crystal; symmetry; system; method; remark; result; experiment
Fe5Mn; P6/mmm; -; DFT (PBEsol); -; V/N 10.0 Å^3/atom; -
Ag12Au2In5; C2/m; (010) surface, 7.7 Å film; DFT (PBEsol); -; surface energy σ 0.93 J/m²; -
HfNi4Pt; F-43m; neutral Hf antisite on the Ni site, 24-atom cell; rMS-RPBEl; -; electronic density of states near the Fermi level (within about 0.4 eV) 0.839 states/eV per atom; -
Cd3Zn3Te3SSe2; Cm; -; Stillinger-Weber (force field); -; "transverse acoustic velocity vT in polycrystalline form 2.204 km s⁻¹; Debye temperature from elastic constants 243.1 K"; -
Ag; -; (311) surface, 12.2 Å film; mBEEF; -; electron work function 4.21 eV; Ag (Fm-3m): work function = 4.74 eV
MgGeP2; I-42d; Zr substituting for Mg, 1 in 10; GW (G0W0 from r²SCAN); -; "computed largest gap near EF 1.193 eV; computed energy separation between the highest filled and lowest empty states 0.209 eV"; undoped MgGeP2 (sphalerite, F-43m): band gap = 2.0 eV
In2O3; R-3; -; r2SCAN meta-GGA; -; V/N 13.5 Å^3/atom; In2O3 (R-3c): volume = 12.61 Å³/atom (diffraction)
Ba2Bi2SY2; I4/mmm; (100) surface, 12.9 Å film; PET-OMat-S (machine-learned potential); -; surface energy σ 0.44 J/m²; -
In3La2Rh2; C2/m; (100) surface, 14.1 Å film; HSE06 hybrid DFT; doubtful: it includes the strain energy of another functional's geometry; surface energy σ 0.96 J/m²; -
Co4Ir3Rh; R3m; (11-20) surface, 6.6 Å film; r2SCAN meta-GGA; -; surface energy σ 2.57 J/m²; -
Mn3AuN; Pm-3m; C substituting for N, 1 in 8; mTASK; not the ground state; "electronic density of states near the Fermi level (within about 0.4 eV) 0.275 states/eV per atom; spin polarization around the Fermi energy -38.64 %; net spin magnetic moment per cell 92.32 Bohr magnetons; maximum local spin moment 3.951 Bohr magnetons"; -
GaHf2Si2; C2/m; -; DFT (PBEsol); -; V/N 16.5 Å^3/atom; -
ScHfRhCo; F-43m; -; OFR2; -; "electronic density of states near the Fermi level (within about 0.2 eV) 0.455 states/eV per atom; mean Fermi speed 4.762 10⁵ m/s; spin polarization around the Fermi energy 47.47 %; maximum local spin moment 1.185 Bohr magnetons"; -
BiCGeSc4; P21/m; -; r²SCAN+SOC; -; electronic density of states near the Fermi level (within about 0.4 eV) 0.595 states/eV per atom; -
AlCaGaNi2; F222; -; MACE-MPA-0 (machine-learned potential); -; V/N 16.9 Å^3/atom; -
Cu4GeHg2PbS6Se2; Cm; -; DFT (PBEsol); -; V/N 21.4 Å^3/atom; -
ordered Cd0.8Zn0.2S0.2Se0.8; R3m; neutral vacancy on the Cd sublattice (site 4 of 4), 30-atom cell, from the pure elements; SevenNet-l3i5 (machine-learned potential); -; energy of formation 3.31 eV; -
GaNZr2; R3m; neutral vacancy on the Zr sublattice (site 1 of 2), 28-atom cell, from the pure elements; DFT-LDA; doubtful: it includes the strain energy of another functional's geometry; energy of formation 4.01 eV; -
Sc4GeTe4; C2/m; (110) surface, 15.1 Å film; DFT (PBEsol); -; electronic density of states near the Fermi level (within about 0.2 eV) 0.118 states/eV per atom; -
Cu8Ni4Sr; I4/mmm; -; HSE06 hybrid DFT; -; formation energy per atom 0.04 eV/atom; -
ordered InP0.5As0.5; P3m1; substitutional Te on the P site (site 3 of 4), 1 in 12; r2SCAN meta-GGA; doubtful; substitution energy 0.75 eV; -
1T-S2Ti; -; substitutional Re on the Ti site, 1 in 9; HSE06+D3(BJ); -; substitution energy 4.16 eV; -
Bi2MgTe4; R-3m; neutral vacancy on the Bi sublattice, 28-atom cell, from the pure elements; rVV10; doubtful; energy of formation 2.62 eV; -
CoCuH6K2; P-3m1; -; SevenNet-l3i5 (machine-learned potential); -; bulk modulus 25 GPa; -